First-principles data

When SrAg2PbCl6 [R-3] (+0.75% uniaxial strain along [1-100]) is calculated with DFT-PBEsol (remark: without LO-TO splitting), the highest optical phonon frequency at Γ is 226 cm-1.
When indium tungsten oxide (In6WO12) [R-3] ((0001) plane strained biaxially by -3%) is calculated with DFT (r2SCAN) (remark: without LO-TO splitting), the highest optical phonon frequency at Γ is 829 cm-1.
We ran DFT-PBEsol on calcium cadmium zinc telluride (Ca2CdZn2Te5) [I-4m2] (remark: without LO-TO splitting) and found that its highest optical phonon frequency at Γ is 242 cm-1.
When Sn5SSe2Te2 [R3m] (on the lattice of Ge5SSe2Te2) is calculated with DFT-PBEsol (remark: without LO-TO splitting), the highest optical phonon frequency at Γ is 240 cm-1.
When CuPbAsO4 [P-1] (+1.5% biaxial strain in the (001) plane) is calculated with DFT-PBEsol (remark: without LO-TO splitting), the highest optical phonon frequency at Γ is 778 cm-1.
When Fe2Co [I4/mmm] (at 16 GPa) is calculated with HISS (remark: without LO-TO splitting), the highest optical phonon frequency at Γ is 367 cm-1.
We ran hybrid DFT (HSE06) on MgZnGe2As4 [Pc] (remark: without LO-TO splitting) and found that its highest optical phonon frequency at Γ is 306 cm-1.
When the Zr-W compound ZrW [Fd-3m] is calculated with hybrid DFT (HSE06) (remark: without LO-TO splitting), the highest optical phonon frequency at Γ is 205 cm-1.
When InB4P3As2 [Imm2] is calculated with PET-OMAD-S (machine-learned potential) (remark: without LO-TO splitting), the highest optical phonon frequency at Γ is 752 cm-1.
We ran AM05 on B1 ZnO (+1% uniaxial deformation along [001]) (remark: without LO-TO splitting) and found that its highest optical phonon frequency at Γ is 271 cm-1. In the lab, unstrained ZnO (P63mc) shows a highest zone-centre phonon of 551.7 cm⁻¹ (single crystal, 10 K, inelastic neutron scattering).
We ran rVV10 on Mo2STe3 [P-3m1] (remark: without LO-TO splitting) and found that its highest optical phonon frequency at Γ is 363 cm-1.
We ran MACE-MPA-0 (machine-learned potential) on InFeB2O6 [R-3] (remark: not the ground state; without LO-TO splitting) and found that its highest optical phonon frequency at Γ is 1134 cm-1.